AgGaSSe [I212121]
functional: DFT-PBEsol
remark: without LO-TO splitting
maximum zone-center phonon frequency (no LO-TO splitting): 334 cm^-1

H4GeNCl3 [R3], P = 0.5 GPa
functional: MACE-MPA-0+D3(BJ) (machine-learned potential)
remark: without LO-TO splitting
maximum zone-center phonon frequency (no LO-TO splitting): 3271 cm^-1

orthorhombic lanthanum indium oxide, -0.75% [100] uniaxial strain
functional: DFT-PBEsol
remark: without LO-TO splitting
maximum zone-center phonon frequency (no LO-TO splitting): 594 cm^-1

MoP [P-6m2], +1.5% shear strain between [0001] and [11-20]
functional: DFT-r2SCAN
remark: without LO-TO splitting
maximum zone-center phonon frequency (no LO-TO splitting): 418 cm^-1
expt.: unstrained MoP (P-6m2): highest zone-centre phonon 409 cm⁻¹ (single crystal, Raman at room temperature)